CaFe2O4-type SrY2O4 by TASK => calculated band gap 5.32 eV [experiment: band gap = 6.1 eV (vacuum-ultraviolet reflectance)]
rhombohedral Ba3(PO4)2 [R-3m] by HSE06 => calculated band gap 7.07 eV
tetragonal NaCaYCdF8 [I-4m2] by HSE06 => calculated band gap 7.49 eV
AgTe3 [Im-3m] by vdW-DF-cx => calculated band gap 0.00 eV [experiment: AgTe3 (phase not stated): band gap = 0 eV (a metal, no gap)]
tetragonal Ag2MgSiTe4 [I-4] by HSE06 => calculated band gap 1.78 eV
monoclinic bismuth indium selenide (BiInSe3) [P21/m] by GW (G0W0 from HSE06) => calculated band gap 1.51 eV [experiment: BiInSe3 (alloy, R-3m): band gap = 0.85 eV (film, optical)]
orthorhombic HgCd2Te2Se [Cmc21] by G0W0 with spin-orbit coupling => calculated band gap 0.85 eV
TlSe-type In0.5Ga0.5Se [I4/mcm] by HSE06 with spin-orbit coupling => calculated band gap 0.10 eV
tetragonal Lu-Ni-Bi compound Lu5Ni2Bi [I4/mcm] by r2SCAN => calculated band gap 0.00 eV
monoclinic Cd3AsI3 [Pm] by HSE06 => calculated band gap 1.85 eV
Na2PdSe2 [Cmc21] by HSE06+D3 => calculated band gap 1.58 eV
orthorhombic sodium indium chloride (Na2InCl5) [Cmcm] by HSE06 => calculated band gap 4.24 eV
3R-AgInO2 by HSE06 => calculated band gap 1.64 eV [experiment: band gap = 2.05 eV (3-layer polytype, powder, diffuse reflectance)]
monoclinic cesium tantalum bromide (Cs2Ta3Br9) [C2/m] by HSE06 => calculated band gap 1.87 eV
orthorhombic SiS2 by HSE06 => calculated band gap 4.02 eV
monoclinic calcium beryllium nitride (Ca2BeN2) [C2/m] by HSE06 => calculated band gap 2.27 eV
Sb6O13 [Imm2] by r2SCAN+rVV10 => calculated band gap 2.58 eV
rhombohedral lanthanum titanium oxide (La4Ti3O12) [R-3] by HSE06 => calculated band gap 4.65 eV [experiment: band gap = 3.9 eV (powder, diffuse reflectance)]
BaLa2Co [P-3m1] by r2SCAN => calculated band gap 0.00 eV
tetragonal magnesium indium aluminum telluride (MgInAlTe4) [I-4] by r2SCAN => calculated band gap 1.83 eV
In2TeS2 [Cc] by HSE06 => calculated band gap 1.00 eV
orthorhombic BeSiAsP [I212121] by HSE06 => calculated band gap 1.52 eV
rhombohedral calcium tin telluride (CaSn4Te5) [R-3m] by HSE06 => calculated band gap 0.57 eV
arsenopyrite-type RuSbTe by evGW0 => calculated band gap 0.95 eV [experiment: band gap = 0.5 eV (thermal gap, from data above 500 K, resistivity vs temperature)]